First-principles data

Formula & Space group & System & Theory & Result & experiment \\
\hline
orthorhombic Al$_{2}$HfO$_{5}$ & Cmcm & neutral O vacancy (V$_{\mathrm{O}}$) & DFT-r2SCAN & vacancy-induced Δμ$_{tot}$ 0.00 μ_B & - \\
hexagonal Y$_{2}$Ni$_{12}$P$_{7}$ (11$\bar{2}$0) & P$\bar{6}$ & no spin & DFT-r2SCAN & surface energy per unit area 1.61 J m-2 & - \\
cubic Tb$_{4}$Rh$_{7}$As$_{6}$ & Im$\bar{3}$m & - & DFT-r2SCAN & shear modulus 64 GPa; Young's modulus E 169 GPa & - \\
bixbyite scandium sesquioxide & - & Sc vacancy (V$_{\mathrm{Sc}}$) & r²SCAN, against HSE06's band edges & donor energy level below the bottom of the conduction band 4.55 eV & - \\
triclinic Pd$_{4}$Ag$_{7}$Au (1 $\bar{2}$ 1) & P$\bar{1}$ & - & r²SCAN+rVV10 & work function φ 4.81 eV & - \\
LiErTe2 & P-421m & - & r²SCAN+rVV10 & volume per atom 29.1 Å^3/atom & - \\
BaNd2NiO5 & Immm & - & r²SCAN+U & shear modulus 63 GPa; Young's modulus E 163 GPa & - \\
monoclinic Sn$_{5}$Te$_{6}$ & C2/m & - & DFT-HSE06 & theoretical band gap 0.00 eV & - \\
monoclinic Zr$_{8}$CN$_{2}$ & C2/m & neutral N vacancy (V$_{\mathrm{N}}$), N-rich & DFT-r2SCAN & ΔE$_{f}$ 4.25 eV & - \\
hexagonal Hf$_{2}$NbB$_{6}$ & P6/mmm & - & DFT-r2SCAN & E$_{form}$ -0.96 eV atom⁻¹ & - \\
orthorhombic CaPrCrO$_{4}$ & Cmc2$_{1}$ & - & r²SCAN+rVV10 & volume per atom 12.4 Å^3/atom & - \\
Mn2Si & P63/mmc & - & DFT-r2SCAN & net spin moment 2.01 μB per atom & - \\
PrAl2Si2(10-11) surface & No. 164 & - & DFT-r2SCAN & surface energy per unit area 0.81 J m-2 & - \\
stannite Cu2HgGeS4 & I-42m & - & r²SCAN+rVV10, with faces that a learned potential relaxed and DFT didn't & formation energy of a 5 nm nanoparticle from MLIP-relaxed slabs (no DFT relaxation) -0.294 eV atom⁻¹ & - \\
ZnGaSbTe & R3m & neutral Te vacancy & r²SCAN+rVV10 & vacancy-induced Δμ$_{tot}$ 0.00 μ_B & - \\
columbite-type magnesium metaniobate & - & start: r²SCAN & GW (G₀W₀@r²SCAN) & theoretical band gap 5.69 eV & optical gap = 4.2 eV (single crystal, 15 K, optical absorption edge) \\
PaSbO5 & C2/c & - & DFT-r2SCAN & shear modulus 88 GPa; Young's modulus E 229 GPa & - \\
tetragonal MnAl$_{3}$ & I4/mmm & - & DFT-r2SCAN & volume per atom 14.4 Å^3/atom & - \\
orthorhombic ZrNi$_{5}$B$_{2}$ & Immm & - & DFT-r2SCAN & shear modulus 115 GPa; Young's modulus E 297 GPa & - \\
BiI3-type vanadium tribromide & - & - & DFT-HSE06 & theoretical smallest direct band-gap energy E$_{g}$,dir 2.52 eV & - \\
Ba4As4Se11 & Pnnm & - & the study of doping limits (r²SCAN+rVV10, against HSE06's band edges) & n-type doping limit below the conduction band minimum 0.498 eV & - \\
Rh5InGa4 & P4/mmm & (110) surface & DFT-r2SCAN & surface energy per unit area 1.48 J m-2 & - \\
orthorhombic BaRhSn$_{4}$ (0 4 1) & Cmcm & - & RPBE & work function φ 3.49 eV & - \\
A15 Nb$_{3}$In (1 1 0) & - & - & DFT-r2SCAN & surface energy per unit area 2.08 J m-2 & - \\